Zn2AsN3 (space group Cmc2_1, no. 36) by r2SCAN meta-GGA -> low-frequency dielectric constant 10.8
Na2YCuI5Br (space group P1) by DFT (PBEsol) -> low-frequency dielectric constant 7.2
Mg3Te2Cl2 (space group I213) by r2SCAN meta-GGA -> low-frequency dielectric constant 17.1
TiCu4Te4 (space group I-42m, no. 121), [110] axis strained uniaxially by -0.75% by r2SCAN meta-GGA -> low-frequency dielectric constant 12.7
GaAlBeTe3Se (space group P1, no. 1) by DFT (PBEsol) (remark: doubtful) -> low-frequency dielectric constant 11.5
Sc2Sr3O6 (space group I4/mmm, no. 139), +1.2% biaxial strain parallel to (001) by DFT (PBEsol) -> low-frequency dielectric constant 40.6
AlSiCN (space group P3m1, no. 156) by DFT (PBEsol) -> low-frequency dielectric constant 10.0
rhombohedral perovskite GaLaO3, +3.6% strain along [1-100], no Poisson relaxation by DFT (PBEsol) -> low-frequency dielectric constant 41.0; vs observed: unstrained GaLaO3 (Pnma): static permittivity = 25 (single crystal)
GaBiF6 (space group R-3, no. 148) by r2SCAN+D3(BJ)-ATM -> low-frequency dielectric constant 10.1
AuCsF6 (space group R-3, no. 148), -3% biaxial (10-10) strain at constant perpendicular cell length by r2SCAN meta-GGA -> low-frequency dielectric constant 4.2
Nb2Cd3O8 (space group C2/m, no. 12) by DFT (PBEsol) -> low-frequency dielectric constant 9.9
ordered BeZnSe1.5S0.5 (space group Cm, no. 8) by DFT (PBEsol) -> low-frequency dielectric constant 9.0